First-principles data

[B1WC] Y2ZrO5 (C2/c), N_O (site 3 of 3), 1 in 20: calculated electronic gap between occupied and empty levels = 2.504 eV, total magnetic moment per cell = 1 μ_B, largest local magnetic moment (spin contribution) = 0.542 μ_B
[HSE06] Hf5Se4 (I4/m), Br substituting for Se, 1 in 12: substitutional energy = 1.56 eV
[r2SCAN] Cd4HgSeTe4 (Imm2), (100) surface, 9.1 Å film: ionization potential (IP) = 5.56 eV
[HISS] (001) BiAsS3 surface (Pnma), 13.0 Å film: ionization potential (IP) = 6.17 eV
[r2SCAN] TiPdNi4 (F-43m), In_Pd, 1 in 4: substitutional energy = -0.45 eV
[PBEsol] CuInSn2 (P4/mmm), (110) surface, 4.5 Å film (remark: doubtful): electronic density of states near the Fermi level (within about 0.2 eV) = 0.505 states/eV per atom
[PBEsol] YNi2SiP (I4mm): calculated band gap E_g = 0.00 eV
[r2SCAN] Cu2HgSnSeS3 (Cm): ρ = 5.825 g/cc, mean nearest-neighbour distance = 2.369 Å, cell length a = 7.998 Å, cell parameter along the b axis = 8.000 Å, lattice parameter c = 6.811 Å, angle between the a and c axes of the conventional cell = 125.6 degrees
[r2SCAN] (110) Ti2WRu surface (P4/mmm), 10.9 Å film: work function φ = 4.50 eV
[r2SCAN+SOC] Pt2Cu13 (P-1): electronic density of states near the Fermi level (within about 0.4 eV) = 0.322 states/eV per atom
[rev-vdW-DF2] δ-Pd2Al3, Ge_Al (11-fold site), 1 in 27: electronic density of states near the Fermi level (within about 0.4 eV) = 0.238 states/eV per atom
[PBEsol] (100) CrB-type ScGa surface, 11.9 Å film: electronic density of states near the Fermi level (within about 0.2 eV) = 0.968 states/eV per atom
[LDA] TaMoCuAl8 (Cm), Cu_Al^0 (next to 8 Al, 1 Mo and 3 Ta), 33-atom cell: electronic density of states near the Fermi level (within about 0.4 eV) = 0.291 states/eV per atom
[r2SCAN] Ti3O4 (Fmmm): volume = 10.0 Å3/atom
[MACE-MPA-0 (machine-learned potential)] FeAg5PdCu2 (Fmm2): bulk modulus B = 102 GPa
[HSE12s] (10-10) V5Cr surface (P63/mmc), 12.8 Å film: work function φ = 4.08 eV
[r2SCAN+D3(BJ)] MgMn2O8 (P-3m1), 2D form, 1 layer: ionization potential (IP) = 8.74 eV
[r2SCAN] Mn5ZnGa4 (P4/mmm), Ge_Ga (site 1 of 2), 12.5% Ge: electronic density of states near the Fermi level (within about 0.4 eV) = 0.561 states/eV per atom, degree of spin polarisation around E_F = -22.23 %, total magnetic moment per cell = 31 μ_B, largest local magnetic moment (spin contribution) = 3.382 μ_B
[HSE06] (110) TaMoN surface (P4/nmm), 6.5 Å film: work function φ = 3.79 eV
[HSE06] Ag2GeTe3 (Imm2), (010) surface, 13.1 Å film (remark: doubtful: it includes the strain energy of another functional's geometry): surface formation energy = 0.16 J/m^2
[PBEsol] Ti2NbSi2 (P4/mbm), Nb_Ti^0, 30-atom cell, from the pure elements: E_form = 0.16 eV
[PBEsol] MgSc5Ir4 (P4/mmm), (110) surface, 6.6 Å film: work function φ = 3.94 eV
[r2SCAN] SrY2Sn9 (P4/mmm): cell length a = 4.777 Å, lattice parameter c = 14.02 Å
[N12] In2HfSe3 (P21/m), 2D form, 1 layer: ionization potential (IP) = 3.84 eV
[PBEsol] (010) Hg2ZnSeTe2 surface (Cm), 6.6 Å film: electron affinity (EA) = 4.14 eV
[HSE06] Hf2Ta2C3N (Pmmm), C_i^0, 32-atom cell: electronic density of states near the Fermi level (within about 0.4 eV) = 0.174 states/eV per atom
[HSE06] Y2BiSbO8 (Cmmm) (remark: doubtful): calculated largest spacing between adjacent energy levels near the Fermi level = 1.903 eV
[r2SCAN] NaHSe (Ama2), neutral Na vacancy, 24-atom cell: average outward displacement of the defect's nearest neighbors = 0.051 Å, maximum atomic displacement in the host lattice = 0.232 Å
[v2-sregTM] TiIrO4 (I41md), (110) surface, 9.3 Å film: ionization potential (IP) = 6.66 eV
[r2SCAN] MgCoGa2 (P21/c): cell length a = 5.113 Å, cell parameter along the b axis = 7.186 Å, lattice parameter c = 7.970 Å, ρ = 6.219 g/cc, mean nearest-neighbour distance = 2.461 Å, angle between the a and c axes of the conventional cell = 125.7 degrees [experiment: a = 5.151, b = 7.257, c = 8.026 Å (single crystal, single-crystal diffraction, on the paper's own axes)]
[HSE06] EuZn2Ge2 (I4/mmm): total magnetic moment per atom = 1.42 μB per atom [experiment: saturation moment per atom 1.32 μB (powder, in a saturating field, 2 K, magnetization at 5.5 T)]
[HSE06] Ga5Al2As2Sb5 (P1), Ge_Sb (site 1 of 5), 1 in 10: calculated largest spacing between adjacent energy levels near the Fermi level = 0.703 eV, calculated electronic gap between occupied and empty levels = 0.000 eV